HSE run on Tl3BO3 (space group P63/m) finished: volume per atom = 20.7 Å³/atom [lab value: volume = 20.09 Å³/atom (diffraction)]
r2SCAN+rVV10 run on potassium tetrafluoromanganate(III) (KMnF4) (space group No. 2) finished: theoretical band-gap energy = 2.13 eV
r²SCAN run on LiZn4N3 (space group No. 44) finished: net magnetization = 0.00 μB per atom
BEEF-vdW run on Fe2Se3S (space group No. 6), compare: mixture finished: formation energy calculated with the BEEF-vdW functional = -0.282 eV/atom, BEEF-vdW ensemble spread in E_form = 0.118 eV/atom, spread in the energy relative to the mixture of competing phases = 3 meV per atom, fraction of the ensemble in which it is lower in energy than the mixture of competing phases = 0.0 %